Calculated properties

rMGGAC run on W2B (space group I4/mcm) finished: calculated E_gap = 0.00 eV [measured: band gap = 0 eV (a metal, no gap)]
r2SCAN run on V6GaNi (space group P-4m2), 2 + 2 superlattice (remark: doubtful: the cells may be in different spin or electronic states, so their differences needn't come from the stated change) finished: E_f = -0.20 eV/atom
PET-OMAD-S (machine-learned potential) run on orthorhombic AgAsS (space group Pnma) finished: atomic volume = 22.8 Å³/atom
LAK run on inverse perovskite Ti3InN (remark: doubtful: it includes the strain energy of another functional's geometry) finished: E_f = -0.84 eV/atom
N12 run on tetragonal Nb2Co2Ga (space group P4/mbm) finished: DOS within ~0.4 eV of EF = 0.652 states/eV per atom
r2SCAN run on cubic Sc2RuCu (space group Fm-3m) finished: unit-cell edge length a = 6.419 Å, crystallographic density Dx = 6.392 g cm⁻³, average nearest-neighbour interatomic distance = 2.780 Å, Cu–neighbour distance averaged over the 8 closest atoms = 2.780 Å
r2SCAN run on δ-Pd2Al3 finished: unit-cell edge length a = 4.210 Å, cell length c = 5.175 Å, crystallographic density Dx = 6.140 g cm⁻³, average nearest-neighbour interatomic distance = 2.534 Å, Al–neighbour distance averaged over the 6 closest atoms = 2.626 Å [measured: a = 4.21, c = 5.15 Å, density = 6.132 g/cm³ (X-ray)]
rev-vdW-DF2 run on rhombohedral WS2 (tungsten disulphide) (space group R-3m) finished: E_f = -0.68 eV/atom [measured: WS2 (C7, P63/mmc): formation enthalpy = -0.8962 eV/atom (298.15 K)]
PBEsol run on V5Ru (space group Cmmm) finished: elastic Debye temperature θD = 442.1 K
HSE06 run on orthorhombic Ta4ReWCr2 (space group Pmm2) finished: calculated E_gap = 0.00 eV
LDA run on tetragonal Lu2NbVCo8 (space group P-4m2), 1/1 superlattice finished: net spin moment = 0.00 Bohr magnetons per atom
HSE06 run on Sc2SbS (space group R-3m) finished: DOS within ~0.4 eV of EF = 0.353 states/eV per atom
r2SCAN run on rhombohedral CsGdS2 (space group R-3m) finished: largest single-site spin moment (m_max) = 6.766 μ_B
PBEsol run on tetragonal SrAuP (space group I-4m2) finished: atomic volume = 22.6 Å³/atom
revTPSS run on trigonal Ga2B2P3Sb (space group P3m1) finished: DOS within ~0.4 eV of EF = 0.203 states/eV per atom
HSEsol run on orthorhombic ScTiAu2 (space group Pmm2), 1/1 superlattice finished: net spin moment = 0.22 Bohr magnetons per atom
PET-OMat-S (machine-learned potential) run on hexagonal HfZrB4 (space group P6/mmm), 1/1 superlattice finished: bulk modulus = 233 GPa
HSE06 run on YLuBiO2 (space group Cmme), 2 + 2 superlattice finished: calculated E_gap = 0.00 eV
PET-MAD-S 1.6 (machine-learned potential) run on orthorhombic Al2NbVO8 (space group Pmma), 2/2 superlattice finished: G_Hill = 58.74 GPa, Young's modulus (Voigt–Reuss–Hill average) = 159.9 GPa, ν (Hill average) = 0.361, polycrystalline P-wave velocity = 8.324 km/s, polycrystalline transverse sound velocity = 3.879 km/s, elastic Debye temperature θD = 575.3 K
AM05 run on orthorhombic Co2Cu3Pd3 (space group Pmmm), 1/1 superlattice finished: DOS within ~0.4 eV of EF = 1.148 states/eV per atom, degree of spin polarisation around EF = -71.90 %, largest single-site spin moment (m_max) = 1.997 μ_B
HISS run on orthorhombic Cu3FeSe2S2 (space group Cmm2), 1/1 superlattice finished: net spin moment = 0.38 Bohr magnetons per atom
r2SCAN run on cubic Ti3Sn (space group Pm-3n) finished: E_f = -0.32 eV/atom
HSE06 run on tetragonal In2AsP (space group P4/mmm), 3/3 superlattice finished: DOS within ~0.4 eV of EF = 0.385 states/eV per atom
WC run on tetragonal AgScS2 (space group I-42d) (remark: doubtful: it includes the strain energy of another functional's geometry) finished: E_f = -1.11 eV/atom